| Compound | Space group | System | Method | Average volume per atom [A^3/atom] | measured |
|---|---|---|---|---|---|
| calcium hafnium sulfide (Ca₆HfS₈) | Fm3̄m | +3% uniaxial strain along [111] | r2SCAN | 24 | - |
| rocksalt LiH | - | - | WC | 8 | volume = 8.45 Å³/atom (diffraction) |